Simulation summary

Within PBE, a 2D slab of HfSTe (biaxially strained in plane by -0.5%) is found to have a mean distance to the nearest neighbour of 2.661 Å, a height between the outermost atoms of 3.211 Å, a shortest distance from Te to its first shell of neighbours of 2.901 Å and a longest distance from Te to its first shell of neighbours of 2.901 Å. zirconium oxide (ZrO₂) (P4₂/nmc) (under uniaxial strain of -1% in the [001] direction) was studied in GW (G₀W₀@PBE), where its calculated smallest direct gap equals 5.559 eV. Experimentally, ZrO2 (tetragonal, P42/nmc) has a smallest direct gap of 5.87 eV (film, nanostructure, 5 nm layers in Al2O3 nanolaminate, Al2O3 absorption subtracted, optical transmission and reflection). zirconium orthogermanate (ZrGeO₄) (Cmmm) was studied in PBEsol (remark: without LO-TO splitting), where its top optical phonon equals 781 cm-1. As measured, ZrGeO4 (I41/a) has a highest zone-centre phonon of 802 cm⁻¹ (powder, Raman spectroscopy). Within PBEsol, ZnReS₄ (P2/m) (under 6 GPa pressure) is found to have a volume of 16 Å³/atom. Within MS2, thallium bismuth disulfide (TlBiS₂) (R-3m) is found to have a calculated smallest direct gap of 0.531 eV. When TlBiS2 (R-3m) is measured, the band gap is 0.4 eV. Ga2TeSe (P3m1) was studied in GLLB-SC, where its calculated band gap equals 1.0 eV. Measurements on GaTe0.5Se0.5 (alloy, monoclinic, C2/m) find a band gap of 1.8 eV (nanostructure, photoluminescence). Within r2SCAN, CrFePtNi (Pmm2) (+1.5% biaxial strain in the (100) plane, other dimensions held) is found to have a density of states within about 0.4 eV of the Fermi level of 0.805 states/eV per atom, a spin polarisation near the Fermi level of -3.28 %, a largest spin moment on one atom of 3.206 μB, an energy relative to the unstrained cell of 7.243 meV/atom and a mean in-plane stress, positive in tension of 6.023 GPa. RuNi₂Ga (Fm-3m) was studied in PBE+rVV10L, where its density of states within about 0.2 eV of the Fermi level equals 1.442 states/eV per atom, its mean Fermi velocity equals 1.617 10⁵ m/s, its spin polarisation near the Fermi level equals -44.73 % and its largest spin moment on one atom equals 0.743 μB. Within PET-OMat-S (machine-learned potential), TiAuAg₂ (P4/mmm) is found to have an elastic constant C11 of 112.5 GPa, an elastic constant C12 of 114.3 GPa, an elastic constant C13 of 96.11 GPa, an elastic constant C33 of 131.5 GPa and an elastic constant C44 of 58.43 GPa. Within PET-OMAD-S (machine-learned potential), trisilver arsenide (Ag₃As) (P6₃cm) (+3% isotropic strain within the (0001) plane) is found to have a volume of 18 Å³/atom. Within HSE06, GeMg₂Se₃ (P-3m1) is found to have a calculated band gap of 1.5 eV. Within PBE, Ge₅Si (P3m1) (+1.5% isotropic strain within the (11-20) plane) is found to have a lattice constant a of 4.081 Å, a lattice constant c of 10.03 Å, a density of 4.537 g/cm³, a mean distance to the nearest neighbour of 2.477 Å, a shortest distance from Si to its first shell of neighbours of 2.457 Å and a longest distance from Si to its first shell of neighbours of 2.490 Å. A sheet of GaSbTe3 (on the lattice of InSbTe3) was studied in AM05 (remark: doubtful: the gap is so narrow that the bands may be crossed or inverted), where its calculated smallest direct gap equals 0.779 eV. omega-phase titanium was studied in r2SCAN, where its volume equals 17 Å³/atom. Measurements on Ti (P63/mmc) find a volume of 17.64 Å³/atom (diffraction). Within PBE, δ-tungsten mononitride (P-6m2) (same cell size and shape as WC) is found to have a density of states within about 0.2 eV of the Fermi level of 0.512 states/eV per atom and a mean Fermi velocity of 6.912 10⁵ m/s. Within PET-MAD-S 1.6 (machine-learned potential), LiH (Fm-3m) is found to have a bulk modulus of 37 GPa. Experiment gives LiH (Fm-3m) a bulk modulus of 33.1 GPa (0 K, adiabatic, 7Li isotope). Ge₃Br₂I₄ (P-3m1) (under biaxial strain of +2% in the (0001) plane, other dimensions fixed) was studied in optB88-vdW, where its calculated band gap equals 1.0 eV. ordered SnZr₀.₅Ti₀.₅O₃ (P4mm) was studied in PBE, where its lowest optical phonon at the zone centre (negative if imaginary) equals -28.81 cm⁻¹. lead scandium tantalum oxide (Pb₂ScTaO₆) (P4/mmm) was studied in GLLB-SC (remark: doubtful), where its mean electron mass equals 0.59 m_e. Sn₃Ta₃C₄Ge₂ (P3m1) was studied in rev-vdW-DF2, where its volume equals 18 Å³/atom. A15 V₃Co was studied in RPBE (remark: doubtful), where its density of states within about 0.2 eV of the Fermi level equals 0.765 states/eV per atom. Bi8Se3P (P3m1) was studied in r2SCAN (remark: doubtful: it includes the strain energy of another functional's geometry), where its energy of formation equals 0.0 eV/atom. Within PBEsol, Co3Au3Sn2 (R3m) (remark: doubtful: it includes the strain energy of another functional's geometry) is found to have an energy of formation of 0.2 eV/atom. Within r2SCAN, ZnTe (F-43m) is found to have a shear modulus (Hill average) of 25.23 GPa, a Young's modulus (Hill average) of 64.74 GPa, an elastic constant C11 of 71.60 GPa, an elastic constant C12 of 38.84 GPa and an elastic constant C44 of 33.70 GPa. In the lab, it shows a shear modulus of 23.5 GPa, a Young's modulus of 61 GPa (literature aggregate value), a C11 of 71.3 GPa (cubic), a C12 of 40.7 GPa (300 K) and a C44 of 31.3 GPa (B3, single crystal, 295 K).